[HSE06] tetragonal Rb2SnBrI3 (space group I4mm): computed lowest direct band-gap energy E_dir = 1.338 eV
[PBE0@PBE] hexagonal La2O3 (space group P-3m1), -2% axial strain in the [11-20] direction: computed lowest direct band-gap energy E_dir = 6.570 eV; vs measured: La2O3 (C-form, Ia-3): optical gap = 5.6 eV (film, onset of strong absorption, UV absorption edge)
[evGW0@r²SCAN] monoclinic B2SbAs (space group Cm), uniaxially strained by +3% along [100], zero transverse strain: computed lowest direct band-gap energy E_dir = 1.169 eV
[HSE06] 2H-ScCuO2, +1.5% axial strain in the [0001] direction: computed lowest direct band-gap energy E_dir = 3.794 eV, ΔE vs. the undeformed cell = 2.753 meV per atom, uniaxial normal stress (compression negative) = 4.775 GPa; vs measured: unstrained ScCuO2 (3-layer polytype, R-3m): optical gap = 3.88 eV (powder, UV-vis absorption spectra)
[r²SCAN] tetragonal CsTl2TaSe4 (space group I-42m): computed lowest direct band-gap energy E_dir = 2.787 eV
[PBEsol] zircon ScVO4, uniaxially strained by -3.6% along [001], zero transverse strain: computed lowest direct band-gap energy E_dir = 2.703 eV; vs measured: unstrained ScVO4 (I41/amd): optical gap = 3.49 eV (77 K, lowest band of the luminescence excitation spectrum)
[r²SCAN+D3(BJ)] monoclinic C2H12Ga2N2 (space group P21/c), strained +0.75% in shear between [001] and [010]: computed lowest direct band-gap energy E_dir = 5.260 eV
[HSE06] SrMg5Bi4 (space group P-3m1): computed lowest direct band-gap energy E_dir = 0.646 eV
[HSE06@PBE] orthorhombic SnGe2SiO8 (space group Cmmm), +0.8% axial strain in the [010] direction: computed lowest direct band-gap energy E_dir = 3.731 eV
[B3LYP] cassiterite (SnO2): computed lowest direct band-gap energy E_dir = 3.183 eV; vs measured: band gap = 3.5 eV (n-type electrode)
[HSE06] beta-BiNbO4, (010) biaxial strain, ε = -1%: computed lowest direct band-gap energy E_dir = 3.692 eV; vs measured: unstrained BiNbO4 (P-1): band gap = 3.36 eV (powder, diffuse reflectance)
[HSE06@PBE] trigonal AlGaN2 (space group P3m1), +1.2% axial strain in the [0001] direction: computed lowest direct band-gap energy E_dir = 4.094 eV
[MS2] chalcopyrite CdGeAs2 (remark: doubtful: the gap is so narrow that the bands may be crossed or inverted): computed lowest direct band-gap energy E_dir = 0.054 eV; vs measured: band gap = 0.53 eV
[r²SCANh] trigonal RbLiPbF6 (space group P312), constrained to the RbLiGeF6 lattice: computed lowest direct band-gap energy E_dir = 5.571 eV
[r²SCAN+D3(BJ)] orthorhombic C2H6Br5SeTa (space group Cmc21), (100) biaxial strain, ε = +1.6%: computed lowest direct band-gap energy E_dir = 2.307 eV
[RS-DDH] tetragonal AuPbTeF (space group P4/nmm): computed lowest direct band-gap energy E_dir = 1.096 eV